[PBEsol] CoSi2 (I4/mcm): cell volume per atom = 12 Å^3/atom [expt.: CoSi2 (Fm-3m): volume 12.87 Å³/atom (diffraction)]